Calculated properties

- cubic Ba2BiTaO6, uniaxial strain ε = +1.5% along [001]: HSE06@PBE calculated band-gap energy 3.83 eV; vs experimental value: Ba2BiTaO6 (R-3): band gap = 3.2 eV (film, 40 nm, optical absorption)
- Mg6Zn2Te7Se (Imm2), -1.5% biaxial strain parallel to (001): DFT (LDA) conduction-band effective mass 0.25 m_e
- W3SeO12 (P4): DFT-PBEsol volume 12.6 A^3/atom
- MoSi2 (Fm-3m): DFT-PBEsol total density of states (TDOS) at EF 0.749 states/eV per atom, Fermi velocity averaged over the Fermi surface 4.287 10⁵ m/s, total energy with respect to the P6222 structure 866.8 meV/atom